In experiments on HfO2 (phase not stated), the smallest direct gap is 5.9 eV. cotunnite hafnia was studied in HSE06, where its calculated smallest direct band-gap energy Eg,dir equals 4.98 eV. Within r2SCAN, with independent particles, orthorhombic InAu2Ge (#59) is found to have an extinction coefficient k of the film at 193 nm of 1.76 and a n (film, λ = 193 nm) of 1.12. Within r2SCAN, monoclinic Al2Ca3N4 (#15) is found to have a formation energy from the elements of -1.34 eV atom⁻¹. Ruddlesden–Popper Ti2Nd2O5S2 was studied in HSE06 (remark: 4f levels left out), where its calculated smallest direct band-gap energy Eg,dir equals 2.02 eV. orthorhombic MnZrSi (#62) was studied in r2SCAN, where its daylight transmittance at a film thickness of 10 nm equals 22.4 %, its LSPR quality factor −ε′/ε″ (λ = 555 nm) equals 0.00, its reflectivity at 555 nm equals 50 % and its variation of reflectance R with polarisation at 555 nm equals 7 points. Within HSE06, rhombohedral Ga2Mg3Se6 (#146) is found to have a cell volume per atom of 26.7 A^3/atom. When Li2CdSnS4 (Pmn21) is measured, the band gap is 3.26 eV (powder, diffuse reflectance). Li2CdSnS4 (Pmn21) was studied in HSE06+D3, where its calculated smallest direct band-gap energy Eg,dir equals 3.20 eV, its density equals 3.59 g/cc and its energy relative to competing phases equals 1 meV/atom. Within r2SCAN+U, double perovskite MnNiHo2O6 is found to have a density of 8.37 g/cc and an energy relative to competing phases of -35 meV/atom. cubic magnesium polonide (#216) was studied in r2SCAN, where its energy separation to the next conduction band at the CBM equals 3.93 eV, its minimum energy spacing between the highest and second-highest valence bands near the band edge equals 0.00 eV, its mh* along the lightest direction equals 0.85 m_0, its largest principal effective mass of holes equals 0.85 m_0, its splitting between the spin-up and spin-down valence band maxima equals 0.00 eV and its splitting between the top two valence bands at the VBM equals 0.00 eV. Y5Ni2Sb (I4/mcm) was studied in r2SCAN, where its formation energy from the elements equals -0.56 eV atom⁻¹. SbCl3F2 (I-4) was studied in HSE06, where its HSE06 minimum same-k energy spacing from the lowest conduction band to the next near the conduction band minimum (up to 5 eV) equals 0.99 eV and its limited density-of-states mass md for electrons with the HSE06 hybrid functional equals 0.76 m_0. monoclinic ordered SrSe0.25S0.75 (#12) was studied in AMSET without the carriers' screening of phonons (r2SCAN's bands fitted to HSE06's, with spin-orbit coupling), where its polar optical phonon (POP) fraction of intrinsic hole scattering at 600 K equals 98 %, its thermoelectric power factor (PF) anisotropy ratio, best/worst axis, with hole doping optimized for the best axis (AMSET, T = 600 K) equals 1.9, its maximum p-type power factor along the best axis at 600 K from AMSET equals 4.1 μW/(cm K²), its AMSET electrical conductivity at 600 K for a hole concentration of 10¹⁹ cm⁻³ equals 6 S/cm and its AMSET-calculated mobility at 600 K for a hole concentration of 10¹⁹ cm⁻³ equals 3 cm² V⁻¹ s⁻¹.